First-principles data

Compound; Space group; System; Theory; Remark; Result; experimental value
dicopper antimonide (Cu2Sb); -; (001) slab, approximately 12 Å thick, with Pb on the outermost Sb sites; vdW-DF-cx; -; work function 4.1 eV; -
14H-CdI2; P3m1; sheet, 2 layers; PBE+D3(BJ); -; E_vac − E_CBM 3.9 eV; -
SnHfO4; Cmmm; (100) facet, 13.5 Å thin film; DFT-PBEsol; -; E_vac − E_CBM 6.1 eV; -
La2Si3O9; P63/m; neutral O vacancy (2-fold site), 28-atom cell; DFT (LDA); -; "mean outward displacement of first-shell atoms from the defect site -0.231 Å; maximum host-atom displacement 0.325 Å"; -
zinc-blende AlP; F-43m; neutral Al interstitial, 54-atom cell; DFT-r2SCAN; doubtful: the moment doesn't fit the electron count, so bands are partly filled on this k-mesh; "total spin magnetic moment of the cell 0.555 μ_B; highest spin moment of any atom 0.012 μ_B"; -
Ba2SiGeO6; P21; -; MACE-MPA-0 (machine-learned potential); -; bulk elastic modulus 51 GPa; -
rutile SnO2; P42/mnm; (100) surface, 7.2 Å film; DFT-HSE06; -; calculated Eg (direct) 3.357 eV; bulk SnO2 (P42/mnm): band gap 3.54 eV
SnGe7; Pmm2; -; DFT-PBE; -; "a-axis lattice constant 4.153 Å; b-axis lattice constant 8.322 Å; cell parameter along the c axis 5.876 Å"; -
In2Te5; Cmc21; -; PET-MAD-S 1.6+D3(BJ) (machine-learned potential); -; heat of formation -0.3 eV per atom; In2Te5 (phase not stated): formation enthalpy -175.3 kJ/mol (298.15 K)
PtNiGeSi; Pmc21; (010) surface, 17.9 Å film; DFT-r2SCAN; -; density of states at the Fermi energy 0.437 states/eV per atom; -
SrMn2As2; P-3m1; (11-20) surface, 7.9 Å film; DFT-PBE; not the ground state; "DOS within ~0.2 eV of EF 0.702 states/eV per atom; spin polarization ratio near the Fermi energy 5.62 %; highest spin moment of any atom 3.454 μ_B"; -
Sr6GaN5; P63/mcm; neutral V_Sr, calculated in a cell of 24 atoms; WC; -; "total spin magnetic moment of the cell 1.999 μ_B; highest spin moment of any atom 0.490 μ_B"; -
GeSi3C3Sn; P3m1; Sb_Si (next to 3 C), 1/12 substitution; DFT-PBEsol; -; "a-axis lattice constant 3.406 Å; cell parameter along the c axis 11.45 Å; mean distance between the dopant and its 3 nearest neighbours 2.234 Å; relative change in mean atomic volume 2.834 %"; -
In3Ga2P3As2; Cm; -; DFT-PBE; doubtful: the gap is so narrow that the bands may be inverted; reciprocal of the direction-averaged inverse hole effective mass 0.052 m₀; -
dhcp aluminum; P63/mmc; (0001) facet, 11.7 Å thin film; DFT-PBE; -; work function 4.1 eV; Al (phase not stated): work function 4.25 eV (average of many determinations)
ZrGeO4; I41/a; (001) surface, 10.5 Å film; DFT-PBEsol; -; "nearest-neighbor distance averaged over all atoms 1.844 Å; geometric slab thickness excluding atomic radii 9.692 Å; minimum distance between any two atoms 1.792 Å"; -
A-type gadolinium oxide; -; N_O (4-fold site), 5.56% N doping; DFT-r2SCAN; -; "total spin magnetic moment of the cell 83 μ_B; highest spin moment of any atom 6.749 μ_B"; -
VPt2; -; (001) film, about 13 Å thick; DFT-PBEsol; -; work function 5.3 eV; -
YTaBr3Cl5; P1; -; PBE+D3(BJ); doubtful; reciprocal of the direction-averaged inverse hole effective mass 1.834 m₀; -
2H-silicon carbide; -; -; PBE+D3(BJ); -; average volume per atom 10 Å^3/atom; volume 10.34 Å³/atom (diffraction)
Cs2O; R-3m; (11-20) surface, 6.4 Å film; DFT-HSE06; -; calculated Eg (direct) 1.434 eV; bulk Cs2O (R-3m): smallest direct gap 2.2 eV (powder, 4.2 K, optical absorption)
NbCu; P63/mmc; (11-20) facet, 4.0 Å thin film; DFT-PBE; -; work function 4.3 eV; -
MnFe3; P-6m2; (11-20) facet, 7.3 Å thin film; DFT-PBEsol; doubtful; DOS within ~0.2 eV of EF 1.970 states/eV per atom; -
K; Im-3m; (111) surface, 7.6 Å film; revPBE; -; calculated energy gap 0.0 eV; bulk K (bcc, Im-3m): band gap 0 eV (a metal, no gap)
Al3P2As; P1; Se_As (site 1 of 2), 1/4 substitution; DFT-r2SCAN; doubtful: it includes the strain energy of another functional's geometry; substitution energy 0.5 eV; -
ilmenite-type zinc metastannate; R-3; (0001) facet, 14.0 Å thin film; DFT-PBEsol; -; E_vac − E_VBM 6.9 eV; -
Rb4MoS4; P-43m; -; DFT-PBEsol; -; magnetic moment 0.2 μ_B/atom; -
R8 Ge; R-3; (10-10) surface, 6.5 Å film, hydrogen-capped; DFT-PBE; -; γ (relative to bulk and molecular H2) 0.340 J m-2; -
Mn2BiSbSe4I2; Cm; -; MACE-MPA-0 (machine-learned potential); -; "GH 15.97 GPa; Young's modulus E in the Hill approximation 40.49 GPa; frequency of the highest optical mode at Γ in the computed cell 201.5 cm⁻¹; mixing energy relative to MnSbSe2I and MnBiSe2I in the C2/m structure 0.964 meV atom⁻¹; νH 0.267; longitudinal sound speed in the polycrystalline material 2.916 km/s"; -
TiTaWN3; P3m1; neutral W_Ti, calculated in a cell of 24 atoms; LAK; -; DOS within ~0.4 eV of EF 0.195 states/eV per atom; -
Bi2Sb2Se3Te3; Cm; neutral H_i, calculated in a cell of 30 atoms; PBE+D3(BJ); -; calculated energy of the lowest unoccupied state relative to the highest occupied state 0.000 eV; -
Hf2Zr3N5; C2/m; -; r2SCAN+rVV10; -; DOS within ~0.4 eV of EF 0.307 states/eV per atom; -